Computed values

Experiment gives MoAl2 (phase not stated) a band gap of 0 eV (metallic, no gap). With LAK, we obtain for MoAl<sub>2</sub> (space group Cmmm, orthorhombic) a calculated band gap of 0.00 eV.
With r²SCAN, we obtain for TiNi2Ag (space group Fm-3m) a calculated band gap of 0.00 eV.
With GFN1-xTB (tight binding), we obtain for B<sub>2</sub>NP (space group R3m, rhombohedral) ((0001) in-plane biaxial strain of +3%) a calculated band gap of 0.82 eV.
With HSE, we obtain for ordered ScIn<sub>0.5</sub>Ga<sub>0.5</sub>S<sub>3</sub> (space group Cm, monoclinic) ((001) in-plane biaxial strain of +2%) a calculated band gap of 2.44 eV.
With HSE06@PBE, we obtain for SbBr<sub>3</sub> (antimony tribromide) (space group C2/m, monoclinic) (-2.4% uniaxial deformation along [100], cell otherwise fixed) a calculated band gap of 2.83 eV.
With HSE06@PBE, we obtain for a nanosheet of Ga<sub>3</sub>Se<sub>2</sub>S a calculated band gap of 2.76 eV.
With GGA-PBEsol, we obtain for MnFeNi<sub>2</sub> (space group Pmmm, orthorhombic) a calculated band gap of 0.00 eV.
With r2SCAN0, we obtain for Mg<sub>2</sub>SnHfO<sub>6</sub> (space group R3, rhombohedral) a calculated band gap of 6.30 eV.
With revPBE+D3(BJ), we obtain for SnCuO<sub>2</sub> (space group P4mm, tetragonal) a calculated band gap of 0.00 eV.
In experiments on SiC (R3m), the band gap is 2.86 eV (21R, exciton energy gap, at 4.2 or 6 K). With GGA-PBE, we obtain for 21R-silicon carbide a calculated band gap of 1.86 eV.
With WC, we obtain for Sb<sub>2</sub>InP<sub>3</sub> (space group P-6m2, hexagonal) a calculated band gap of 0.00 eV.
Calculations on ordered Hf<sub>0.5</sub>Zr<sub>0.5</sub>SnS<sub>2</sub>Se<sub>2</sub> (space group P3m1, trigonal) with rev-vdW-DF2 yield a calculated band gap of 0.46 eV.
Calculations on Au2CuAl (space group I-4m2) with r2SCAN+rVV10 yield a calculated band gap of 0.00 eV.
With r²SCAN, we obtain for ordered CdS<sub>0.25</sub>Se<sub>0.75</sub> (space group Pm, monoclinic) a calculated band gap of 1.18 eV.
Calculations on ordered Sn<sub>0.5</sub>Ge<sub>0.5</sub> (space group I-4m2, tetragonal) ((110) in-plane biaxial strain of -1%) with DFT-LDA yield a calculated band gap of 0.00 eV.
When Al0.5In0.5N (alloy, wurtzite, P63mc) is measured, the optical gap is 2.56 eV (film, sputtered on sapphire, degenerate n-type 10^20-10^21 cm-3, Burstein-Moss shifted). Calculations on InAlN2 (space group Pmn21) with HSE yield a calculated band gap of 2.15 eV.
With AM05, we obtain for HfSiC<sub>2</sub> (space group P3m1, trigonal) (ε_[0001] = +2%, uniaxial) a calculated band gap of 1.02 eV.
With DFT-LDA, we obtain for NaMgAs (space group P4/nmm, tetragonal) (P = 1 GPa) a calculated band gap of 1.00 eV.
With r²SCAN, we obtain for BaMnSn<sub>2</sub> (space group I4/mmm, tetragonal) a calculated band gap of 0.00 eV.
With PW91, we obtain for a nanosheet of VSnSe<sub>4</sub> (lattice parameters set to TaSnSe<sub>4</sub> values) a calculated band gap of 0.00 eV.
Calculations on CdSnO<sub>2</sub> (space group P4mm, tetragonal) (lattice parameters set to MgSnO<sub>2</sub> values) with HSE06@PBE yield a calculated band gap of 1.05 eV.
With AM05, we obtain for TiCoGe (space group P-62m, hexagonal) a calculated band gap of 0.00 eV.
With PW91, we obtain for La<sub>4</sub>Se<sub>3</sub>S<sub>2</sub>O<sub>2</sub> (space group Amm2, orthorhombic) (P = 1 GPa) a calculated band gap of 1.08 eV.
As measured, unstrained Mo0.5W0.5S2 (alloy, P63/mmc) has a band gap of 1.4 eV (photoluminescence at ambient conditions). With GW (G₀W₀@PBE), we obtain for ordered Mo<sub>0.5</sub>W<sub>0.5</sub>S<sub>2</sub> (space group P-6m2, hexagonal) ((0001) in-plane biaxial strain of -1%) a calculated band gap of 1.32 eV.
Calculations on La<sub>3</sub>Ta<sub>2</sub>N<sub>3</sub>O<sub>4</sub> (space group I-4m2, tetragonal) (ε_[110] = -2.25%, uniaxial) with GGA-PBE yield a calculated band gap of 0.00 eV.
Calculations on Ti3Mo5N8 (space group Pmm2) with r2SCAN+rVV10 yield a calculated band gap of 0.00 eV.
Calculations on ZrCl<sub>4</sub> (zirconium tetrachloride) (space group P2/c, monoclinic) with HSE06@PBE yield a calculated band gap of 5.17 eV.
Calculations on HfSSe (space group P3m1, trigonal) (-4.5% uniaxial deformation along [0001], cell otherwise fixed) with GW (G₀W₀@PBE) yield a calculated band gap of 1.10 eV.
As measured, unstrained GaFeO3 (Pna21) has a band gap of 2.3 eV (approximate value). Calculations on GaFeO<sub>3</sub> (space group R-3, rhombohedral) (ε_[1-100] = -4.5%, uniaxial) with GGA-PBEsol (remark: doubtful) yield a calculated band gap of 0.53 eV.
With revPBE, we obtain for Ga<sub>2</sub>S<sub>2</sub>Te (space group I4<sub>1</sub>md, tetragonal) (P = 2 GPa) a calculated band gap of 2.12 eV.
Calculations on SnFeGe (space group Ima2, orthorhombic) (ferromagnetically ordered) with GGA-PBE yield a calculated band gap of 0.00 eV.
Calculations on HfSnO<sub>4</sub> (space group Cmmm, orthorhombic) (ε_[001] = -1%, uniaxial) with revTPSS yield a calculated band gap of 2.30 eV.